First-principles data

PBE+D3(BJ) run on S4 Se2 Sn3 (P3m1, No. 156), biaxially strained by +2.4% in the (0001) plane finished: (0001) out-of-plane strain = -2.584 %
GGA-PBEsol run on Cd1 Mg1 O3 Zn1 (P1, No. 1), 56% unlike-species pairs, Cm ordering finished: density ρ = 5.252 g cm⁻³, average nearest-neighbor distance ⟨dNN⟩ = 2.003 angstrom
PBE+D2 run on α-MgCl2 (R-3m), +2.4% biaxial strain in the (0001) plane (remark: without LO-TO splitting) finished: highest-frequency Γ mode without LO–TO splitting = 319 cm⁻¹
GGA-PBEsol run on In1 Ni1 Sn1 (F4̄3m, No. 216) finished: mean atomic volume = 19 Å3/atom
DFT-LDA run on Ir2 Si2 Y1 (I4/mmm, No. 139), under an applied pressure of 3 GPa (remark: doubtful) finished: shortest Si nearest-neighbour distance = 2.360 angstrom, longest Si–X distance (X = first-shell neighbor) = 2.365 angstrom
GGA-PBE run on Ga6InSb7 (R3m) finished: density ρ = 5.309 g cm⁻³, average nearest-neighbor distance ⟨dNN⟩ = 2.702 angstrom, a-axis length = 4.439 angstrom, length of lattice vector c = 76.18 angstrom, average distance from the In site to its 4 nearest neighbors = 2.809 angstrom
r²SCAN+D4 run on BaBiO2Cl (Cmcm), +2% biaxial strain in the (001) plane finished: lowest ω_opt(Γ) (< 0 if imaginary) = 72.04 cm⁻¹
PBE0@PBE run on Al1 In1 Na2 O12 Si4 (C2, No. 5), biaxially strained by +2.4% in the (001) plane finished: theoretical lowest direct band-gap energy E_dir = 6.672 eV
GGA-PBE run on H3 Lu1 O3 (P6₃, No. 173) finished: electron effective mass m* = 0.46 m_e
SCAN run on ordered WS₀.₅Se₁.₅, sheet, uniaxially strained in-plane by +1%, normal to a shortest lattice vector (remark: doubtful) finished: CBM depth below vacuum = 3.7 eV
GGA-PBEsol run on Ag1 Co1 Cu1 (P3m1, No. 156) finished: net magnetization = 0.0 μ_B/atom
GGA-PBEsol run on CsPbCl3 (R3m), +1% biaxial strain in the (0001) plane, other dimensions held finished: average nearest-neighbor distance ⟨dNN⟩ = 3.044 angstrom, shortest Cs nearest-neighbour distance = 3.922 angstrom, longest Cs–X distance (X = first-shell neighbor) = 4.044 angstrom
GGA-PBE run on Br1 Mg1 P1 V1 (P4/mmm, No. 123) finished: net magnetization = 0.0 μ_B/atom
PBE0@PBE run on InGa3Se2S2 (P3m1), -3% uniaxial strain along [1-100] finished: theoretical lowest direct band-gap energy E_dir = 2.631 eV
mBJ run on Cd1 Hg1 Se1 Te1 (R3m, No. 160) finished: theoretical energy gap = 0.5 eV
GGA-PBE run on Ge1 Lu1 Nb1 O8 Si1 (I4̄m2, No. 119), under an applied pressure of 8 GPa finished: dilatation ΔV/V = -3.785 %
GGA-PBE run on Al1 Cr2 N3 Ti2 (P6₃mc, No. 186) finished: net magnetization = 0.5 μ_B/atom
GFN1-xTB (tight binding) run on C6 Si5 Sn1 (P3m1, No. 156) finished: electron effective mass m* = 0.74 m_e
GGA-PBE run on Si1 V3 (Fm3̄m, No. 225) finished: mean atomic volume = 13 Å3/atom; vs experiment: Si1 V3 (Pm-3n): volume = 13.15 Å³/atom (diffraction)
GGA-PBE run on Pt7 Sb1 (Fm3̄m, No. 225) finished: density of states within about 0.2 eV of the Fermi energy = 1.074 states/eV per atom
HSE06@PBE run on γ-P₃N₅, uniaxial [001] strain of -2.4% finished: theoretical lowest direct band-gap energy E_dir = 4.748 eV
GGA-PBE run on As2 Mg4 O9 (P3̄c1, No. 165) (remark: doubtful) finished: hole conductivity effective mass (directional harmonic mean) = 2.679 m_e
GGA-PBEsol run on N1 W1 (P6₃mc, No. 186) finished: density of states within about 0.2 eV of the Fermi energy = 0.673 states/eV per atom, Fermi velocity averaged over the Fermi surface = 3.993 10⁵ m/s, arithmetic mean of the Voigt and Reuss shear moduli = 73.93 GPa, aggregate Young's modulus Y (VRH) = 206.0 GPa, single-crystal elastic constant C11 = 376.9 GPa, single-crystal elastic constant C12 = 257.7 GPa; vs experiment: N1 W1 (phase not stated): Young's modulus = 390 GPa (single crystal)
GFN1-xTB (tight binding) run on B2NP (Cmm2), at 1.5 GPa (remark: without LO-TO splitting) finished: highest-frequency Γ mode without LO–TO splitting = 1194 cm⁻¹